With LDA, we obtain for Ta4Nb3 [I4/mmm, no. 139] a theoretical energy band gap of 0.00 eV.
With PBEsol, we obtain for InAg6Al [P-6m2, no. 187] a theoretical energy band gap of 0.00 eV.
With r2SCAN+SOC, we obtain for RuO2 [P4_2/mnm, no. 136] (uniaxial [100] strain of +1%) a theoretical energy band gap of 0.00 eV. When unstrained RuO2 (rutile, P42/mnm) is measured, the band gap is 0 eV (metallic, no gap).
Calculations on GaAl2N3 [I4/mmm, no. 139] ((001)-plane biaxial strain: -1.6%) with mTASK yield a theoretical energy band gap of 4.12 eV. Measurements on GaAl2N3 (alloy, P63mc) find a band gap of 4.87 eV (film, optical transmittance and reflectance).
Calculations on KBC [P6_3/mmc, no. 194] with HSEsol yield a theoretical energy band gap of 1.03 eV.
Calculations on Rb4TeSeS4 [Cm, no. 8] (keeping the Cs4TeSeS4 lattice) with r2SCAN+D3(BJ) yield a theoretical energy band gap of 1.42 eV.
Calculations on Pb3MgSe2Te2 [R3m, no. 160] ((10-10)-plane biaxial strain: -1%) with DSH+SOC yield a theoretical energy band gap of 0.38 eV.
With WC, we obtain for Cs2Li3I5 [C2/m, no. 12] (P = 4 GPa) a theoretical energy band gap of 3.51 eV.
With r2SCAN, we obtain for ScSb3Ga4O12 [P2] a theoretical energy band gap of 2.20 eV.
Calculations on Cs2PbI2At2 [I4/mmm, no. 139] (P = 1.5 GPa) with r2SCAN yield a theoretical energy band gap of 1.93 eV.
With HSE06, we obtain for GaGeP [P3m1] a theoretical energy band gap of 1.43 eV.
With PBEsol, we obtain for Ag2ZnGeS2Se2 [Fmm2, no. 42] a theoretical energy band gap of 0.00 eV.
With TASK, we obtain for In3GaAl2P6 [P3m1, no. 156] a theoretical energy band gap of 1.84 eV.
Calculations on Ag2SiS3 [Cc, no. 9] (P = 8 GPa) with HSE06 yield a theoretical energy band gap of 2.72 eV.
Calculations on MgZn3S2Te2 [Amm2, no. 38] with HISS yield a theoretical energy band gap of 2.31 eV.
With HLE17, we obtain for Lu2S3 [Fddd, no. 70] a theoretical energy band gap of 2.82 eV. In the lab, Lu2S3 (R-3c) shows a band gap of 3.2 eV.
Calculations on Ga2GeSe [I-42d, no. 122] (P = 8 GPa) with revM06 yield a theoretical energy band gap of 3.11 eV.
With optB88-vdW, we obtain for Au4Cu [I4/mmm, no. 139] a theoretical energy band gap of 0.00 eV.
With HSEsol, we obtain for AlP [P4_2/mnm, no. 136] (uniaxial [001] strain of +3%) a theoretical energy band gap of 2.00 eV. Experiment gives unstrained AlP (F-43m) a band gap of 2.43 eV.
Calculations on InGa3As3N [Pm, no. 6] (under uniaxial strain of +3.6% in the [001] direction, other dimensions fixed) with LDA yield a theoretical energy band gap of 0.00 eV.
Calculations on PbZn3Se3Te [P3m1, no. 156] (keeping the CdZn3Se3Te lattice) with LDA yield a theoretical energy band gap of 0.49 eV.
Calculations on C15 TaCr2 ((111)-plane biaxial strain: +2.25%) with LDA+SOC yield a theoretical energy band gap of 0.00 eV.
With PBE0, we obtain for B1 TlCl a theoretical energy band gap of 3.65 eV. In experiments on TlCl (Pm-3m), the band gap is 3.2 eV (single crystal, luminescence excitation spectra).
With HSE06, we obtain for Cs5AgO2Te [P4/mmm] a theoretical energy band gap of 2.22 eV.